Simulation summary

PBE gives rhombohedral PbCdTe2 [No. 166] a Hill-averaged shear modulus G_H of 17.41 GPa, an E_Hill of 45.96 GPa, a C11 of 65.09 GPa, a C12 of 30.79 GPa, a C13 of 32.24 GPa and a C33 of 61.82 GPa.
r²SCAN+SOC gives rock-salt InN [No. 225] (on the lattice of ScN) a Hill-averaged shear modulus G_H of 146.3 GPa, an E_Hill of 375.7 GPa, a C11 of 482.5 GPa, a C12 of 193.4 GPa and a C44 of 147.5 GPa.
PET-OMat-S (machine-learned potential) predicts that tetragonal Ti2CrMoAl12 [No. 123] has a Hill-averaged shear modulus G_H of 80.73 GPa, an E_Hill of 194.3 GPa, a C11 of 178.4 GPa, a C12 of 87.83 GPa, a C13 of 55.99 GPa and a C33 of 228.3 GPa.
PBEsol predicts that lonsdaleite Si has a Hill-averaged shear modulus G_H of 60.17 GPa, an E_Hill of 148.7 GPa, a C11 of 184.6 GPa, a C12 of 55.18 GPa and a C13 of 38.43 GPa. In the lab, Si (Fd-3m) shows a shear modulus of 66.6 GPa (isotropic aggregate from single-crystal data) and a Young's modulus of 169 GPa (single crystal, bulk crystal).
PET-OMat-S (machine-learned potential) predicts that monoclinic Hf3Co4Ni2Si6 [No. 12] has a Hill-averaged shear modulus G_H of 85.10 GPa, an E_Hill of 220.6 GPa, an energy difference ΔE with respect to the F222 ordered configuration of -1.477 meV/atom, a ν_H of 0.296, a longitudinal acoustic velocity (polycrystalline average) of 5.801 km s⁻¹ and a transverse sound velocity v_t of the polycrystalline aggregate of 3.123 km s⁻¹.
PET-OMat-S (machine-learned potential) predicts that monoclinic WVO4 [No. 14] has a Hill-averaged shear modulus G_H of 94.88 GPa and an E_Hill of 246.7 GPa.
MACE-MPA-0 (machine-learned potential) gives tetragonal MoAs [No. 109] (on the lattice of NbAs) a Hill-averaged shear modulus G_H of 58.38 GPa, an E_Hill of 141.0 GPa, a C11 of 161.1 GPa, a C12 of 68.43 GPa, a C13 of 34.52 GPa and a C33 of 135.5 GPa.
PET-OMat-S (machine-learned potential) gives trigonal CuCo6Ni5 [No. 156] a Hill-averaged shear modulus G_H of 87.71 GPa, an E_Hill of 224.7 GPa, a C11 of 305.0 GPa, a C12 of 118.5 GPa, a C13 of 87.73 GPa and a C33 of 338.4 GPa.
r²SCAN predicts that alpha-PbO2-type SnO2 has a Hill-averaged shear modulus G_H of 91.47 GPa, an E_Hill of 238.1 GPa, a ν_H of 0.302, a longitudinal acoustic velocity (polycrystalline average) of 6.768 km s⁻¹ and a transverse sound velocity v_t of the polycrystalline aggregate of 3.607 km s⁻¹. Measurements on SnO2 (P42/mnm) find a shear modulus of 101.8 GPa (single crystal, average of measured elastic constants), a Young's modulus of 263 GPa (298 K), a Poisson's ratio of 0.29 (298 K) and a longitudinal speed of sound of 7.05 km/s. Measurements on SnO2 (cassiterite, P42/mnm) find a transverse speed of sound of 3.4 km/s.
PET-OMat-S+D3(BJ) (machine-learned potential) gives trigonal YSc2N3 [No. 164] a Hill-averaged shear modulus G_H of 143.2 GPa, an E_Hill of 341.8 GPa, a C11 of 371.8 GPa, a C12 of 93.85 GPa, a C13 of 88.72 GPa and a C33 of 387.0 GPa.
PET-OMat-S (machine-learned potential) gives tetragonal CoAuZn2 [No. 123] a Hill-averaged shear modulus G_H of 40.21 GPa, an E_Hill of 109.5 GPa, a C11 of 152.3 GPa, a C12 of 124.2 GPa, a C13 of 119.6 GPa and a C33 of 158.8 GPa.
PET-OMat-S (machine-learned potential) predicts that tetragonal Li2SrGa2 [No. 139] has a Hill-averaged shear modulus G_H of 13.68 GPa, an E_Hill of 35.96 GPa, a C11 of 70.55 GPa, a C12 of 0.63 GPa, a C13 of 22.01 GPa and a C33 of 61.35 GPa.
PBEsol gives monoclinic ordered InP0.25As0.5Sb0.25 [No. 8] (remark: doubtful) a Hill-averaged shear modulus G_H of 25.26 GPa, an E_Hill of 65.53 GPa, a ν_H of 0.297, a theoretical Vickers hardness (H_v, empirical model) of 3.815 GPa, a longitudinal acoustic velocity (polycrystalline average) of 4.003 km s⁻¹ and a transverse sound velocity v_t of the polycrystalline aggregate of 2.152 km s⁻¹.
PBE predicts that cubic K2NiF6 [No. 225] has a Hill-averaged shear modulus G_H of 9.99 GPa, an E_Hill of 25.68 GPa, a C11 of 32.87 GPa, a C12 of 13.39 GPa and a C44 of 10.17 GPa.
PBE predicts that tetragonal ordered InP0.5As0.5 [No. 115] (remark: doubtful) has a Hill-averaged shear modulus G_H of 25.19 GPa, an E_Hill of 65.33 GPa, a C11 of 91.59 GPa, a C12 of 28.00 GPa, a C13 of 41.78 GPa and a C33 of 76.43 GPa.
SevenNet-0 (machine-learned potential) predicts that tetragonal ordered Sr0.5Ca0.5TiO3 [No. 123] has a Hill-averaged shear modulus G_H of 96.96 GPa, an E_Hill of 244.8 GPa, a C11 of 310.2 GPa, a C12 of 104.1 GPa, a C13 of 100.7 GPa and a C33 of 312.0 GPa.
PET-OMat-S+D3(BJ) (machine-learned potential) predicts that trigonal BaCl2 [No. 164] has a Hill-averaged shear modulus G_H of 16.43 GPa, an E_Hill of 36.72 GPa, an energy per atom referenced to the P-62m structure of 136.7 meV/atom and a ν_H of 0.118.
PBEsol+D3 gives rhombohedral ordered Mg0.5Cd0.5S [No. 160] a Hill-averaged shear modulus G_H of 16.41 GPa, an E_Hill of 45.27 GPa, a C11 of 91.61 GPa, a C12 of 52.35 GPa and a C13 of 45.58 GPa.
PET-MAD-S 1.6 (machine-learned potential) gives monoclinic Pb7S2Se5 [No. 12] a Hill-averaged shear modulus G_H of 23.51 GPa and an E_Hill of 60.92 GPa.
MACE-MPA-0 (machine-learned potential) gives orthorhombic ordered BaCd0.5Hg0.5Se2 [No. 31] a Hill-averaged shear modulus G_H of 15.06 GPa, an E_Hill of 39.02 GPa, a ν_H of 0.295, a longitudinal acoustic velocity (polycrystalline average) of 2.964 km s⁻¹, a transverse sound velocity v_t of the polycrystalline aggregate of 1.598 km s⁻¹ and a Θ_D (elastic) of 167.7 K.
PET-OMat-S (machine-learned potential) gives tetragonal CaMnPb2 [No. 139] (remark: not the ground state) a Hill-averaged shear modulus G_H of 8.11 GPa, an E_Hill of 22.47 GPa, a C11 of 65.23 GPa, a C12 of 29.64 GPa, a C13 of 19.86 GPa and a C33 of 38.43 GPa.
SevenNet-0 (machine-learned potential) gives rhombohedral Mg2Cu3Au [No. 166] a Hill-averaged shear modulus G_H of 31.14 GPa, an E_Hill of 84.67 GPa, a C11 of 141.7 GPa, a C12 of 73.97 GPa, a C13 of 78.02 GPa and a C33 of 161.5 GPa.
SevenNet-l3i5 (machine-learned potential) predicts that tetragonal ordered Rb0.5K0.5MgF3 [No. 123] has a Hill-averaged shear modulus G_H of 41.42 GPa, an E_Hill of 102.4 GPa, a C11 of 115.7 GPa, a C12 of 39.66 GPa, a C13 of 39.02 GPa and a C33 of 115.6 GPa.
PBEsol predicts that rhombohedral ordered Ga0.5Al1.5O3 [No. 148] has a Hill-averaged shear modulus G_H of 118.1 GPa, an E_Hill of 294.1 GPa, a C11 of 427.9 GPa, a C12 of 137.1 GPa and a C13 of 77.10 GPa.
PBEsol predicts that cubic KAl2Ga [No. 216] has a Hill-averaged shear modulus G_H of 4.86 GPa, an E_Hill of 13.99 GPa, a C11 of 56.76 GPa, a C12 of 29.63 GPa, a C44 of 2.03 GPa and a longitudinal acoustic velocity (polycrystalline average) of 3.777 km s⁻¹.
CHGNet 0.3.0 (machine-learned potential) predicts that thortveitite-type Y2Si2O7 has a Hill-averaged shear modulus G_H of 50.51 GPa, an E_Hill of 134.8 GPa, a ν_H of 0.334, a longitudinal acoustic velocity (polycrystalline average) of 7.220 km s⁻¹, a transverse sound velocity v_t of the polycrystalline aggregate of 3.604 km s⁻¹ and a Θ_D (elastic) of 506.4 K. Measurements on it find a shear modulus of 65 GPa, a Young's modulus of 188 GPa (beta (type C), ceramic, 300 K, nanoindentation) and a Poisson's ratio of 0.32.
SevenNet-0 (machine-learned potential) predicts that monoclinic Cs2PNO6 [No. 6] has a Hill-averaged shear modulus G_H of 4.40 GPa and an E_Hill of 11.95 GPa.
MACE-MPA-0 (machine-learned potential) predicts that rhombohedral ordered HgS0.5Te0.5 [No. 160] has a Hill-averaged shear modulus G_H of 13.07 GPa, an E_Hill of 35.24 GPa, a C11 of 59.40 GPa, a C12 of 28.61 GPa, a C13 of 26.17 GPa and a C33 of 66.18 GPa.
MACE-MPA-0 (machine-learned potential) gives orthorhombic TlNbS3 [No. 62] (remark: doubtful: it relaxed to a cell whose proportions differ from the given one's by over 8%) a Hill-averaged shear modulus G_H of 13.89 GPa, an E_Hill of 35.85 GPa, a ν_H of 0.290, a longitudinal acoustic velocity (polycrystalline average) of 2.940 km s⁻¹, a transverse sound velocity v_t of the polycrystalline aggregate of 1.598 km s⁻¹ and a Θ_D (elastic) of 183.9 K.
PET-OMat-S (machine-learned potential) gives tetragonal Nb2WO6 [No. 136] a Hill-averaged shear modulus G_H of 60.58 GPa, an E_Hill of 167.0 GPa, a C11 of 316.7 GPa, a C12 of 217.4 GPa, a C13 of 174.9 GPa and a C33 of 298.4 GPa.
PET-OMat-S (machine-learned potential) predicts that rhombohedral PbCdSeTe [No. 160] has a Hill-averaged shear modulus G_H of 15.58 GPa, an E_Hill of 41.94 GPa, a C11 of 67.89 GPa, a C12 of 36.16 GPa, a C13 of 34.46 GPa and a C33 of 63.04 GPa.
PET-OMat-S (machine-learned potential) predicts that orthorhombic ordered Sc0.5Al0.25In0.25N [No. 69] has a Hill-averaged shear modulus G_H of 121.8 GPa, an E_Hill of 302.9 GPa, a highest zone-center phonon frequency of the computed cell of 661.8 cm-1, an energy difference ΔE with respect to the Pmm2 ordered configuration of 6.927 meV/atom, a ν_H of 0.244 and a longitudinal acoustic velocity (polycrystalline average) of 8.216 km s⁻¹.